DFT results

With r2SCAN+rVV10, we obtain for LaTe (space group P6_3/mmc, No. 194) a mean atomic volume of 34.5 A^3/atom. Measurements on LaTe (Fm-3m) find a volume of 33.32 Å³/atom (diffraction).